MoSSe in Pm was studied in PET-OMat-S (machine-learned potential) (remark: doubtful: it includes the strain energy of another functional's geometry), where its formation energy equals -0.77 eV per atom.

Within SevenNet-l3i5 (machine-learned potential), CoFe$_{3}$PdNi$_{3}$ in Imm2 is found to have a bulk modulus of 172 GPa.

Within hybrid DFT (HSE06), Hf$_{3}$ZrC$_{2}$Te$_{2}$ in P3m1 is found to have a volume of 17.6 Å³ per atom.

Within DFT (LDA), SrPbGe$_{2}$O$_{6}$ in Fm$\bar{3}$m (+1.5% uniaxial deformation along [111]) is found to have an energy relative to the unstrained cell of 2.676 meV/atom and a uniaxial stress, positive in tension of 5.220 GPa.

SrLi$_{2}$Ni in Cmcm was studied in DFT (r2SCAN), where its elastic Debye temperature equals 258.2 K.

Within PET-OMat-S (machine-learned potential), Sn3GeSi8 in Cm (-1.5% uniaxial strain along [001]) is found to have an energy relative to the unstrained cell of 1.419 meV/atom and a uniaxial stress, positive in tension of -1.170 GPa.

Within HSE12s+SOC, SrAg4Ge3 in P4/mmm (on the lattice of SrZn4Ge3) is found to have a computed band gap of 0.00 eV.

Within DFT (r2SCAN), Hf2Ag in Cmmm is found to have a bulk modulus of 115 GPa.

Within rev-vdW-DF2, Ta$_{2}$PdS$_{6}$ in C2/m (biaxial ε$_{∥}$ = -0.75%, (001) plane) is found to have a computed band gap of 0.00 eV. When Ta2PdS6 (C2/m) is measured, the band gap is 0.82 eV (nanostructure, 3 layers).

MoS3 in P63 was studied in DFT (PBEsol), where its volume equals 20.0 Å³ per atom.

Within DFT (r2SCAN), V3Mn2ReCo3Pt3 in P-1 (remark: doubtful) is found to have a computed band gap of 0.00 eV.

Mn$_{5}$Fe$_{2}$Co$_{3}$ in P4/mmm was studied in PBEsol+DMFT, where its largest lasting moment of a d shell in the paramagnet equals 3.071 μB and its largest instantaneous moment of a d shell equals 3.347 μB.

Within r2SCAN+D3(BJ), C3Te8 in P-1 is found to have a density of 5.411 g/cm³, a mean distance to the nearest neighbour of 2.137 Å, a lattice constant a of 4.715 Å, a lattice constant b of 10.66 Å, a lattice constant c of 13.36 Å and a mean distance from the Te site to its first shell of neighbours of 2.418 Å.

CuNb2Se6 in C2/m was studied in rev-vdW-DF2, where its computed band gap equals 0.00 eV.

Within hybrid DFT (HSE06), CaAgSb in Pnma (+0.5% biaxial strain in the (001) plane) is found to have an onset of strong absorption (10 per μm) of 1.843 eV, a reflectance at 589 nm of 40.35 %, a refractive index at 589 nm of 4.330, an extinction coefficient at 589 nm of 0.790, a refractive index at 193 nm of 1.166 and an extinction coefficient at 193 nm of 1.751.

Mn2CrSe6 in C2/m was studied in rev-vdW-DF2, where its density of states within about 0.2 eV of the Fermi level equals 0.449 states/eV per atom, its spin polarisation near the Fermi level equals 19.80 % and its largest spin moment on one atom equals 2.906 μB.

Within PET-MAD-S 1.6 (machine-learned potential), Ta$_{5}$Sn in Cmmm (remark: without LO-TO splitting) is found to have a highest zone-center phonon frequency of 200 cm⁻¹.

Within DFT (r2SCAN), copper aluminate spinel (at 3 GPa) is found to have a net magnetic moment of 0.14 μB per atom.

Within PET-MAD-S 1.6 (machine-learned potential), In$_{2}$PAs in Pm is found to have a shear modulus (Hill average) of 26.75 GPa, a Young's modulus (Hill average) of 69.89 GPa, a Poisson's ratio (Hill average) of 0.306, a Vickers hardness (empirical estimate) of 4.039 GPa, a longitudinal speed of sound in a polycrystal of 4.313 km/s and a transverse speed of sound in a polycrystal of 2.278 km/s.

LiAgInTaTe$_{4}$ in P222 was studied in DFT (r2SCAN), where its computed band gap equals 0.00 eV.

Within DFT (PBEsol), Co2Pt in Cmcm (spins up-down-up-down) is found to have a net magnetic moment of 0.00 μB per atom.

Within DFT (PBEsol), Y$_{3}$NiIn$_{5}$ in P$\bar{6}$2m is found to have a computed band gap of 0.00 eV.

SrCa$_{2}$Cu$_{9}$ in R$\bar{3}$m (biaxial ε$_{∥}$ = -2%, (0001) plane) was studied in DFT (r2SCAN), where its density of states within about 0.4 eV of the Fermi level equals 0.426 states/eV per atom, its energy relative to the unstrained cell equals 5.502 meV/atom and its mean in-plane stress, positive in tension equals -2.390 GPa.

ZnIn$_{2}$PbAs$_{4}$ in I$\bar{4}$2m was studied in PBEsol0, where its volume equals 26.7 Å³ per atom.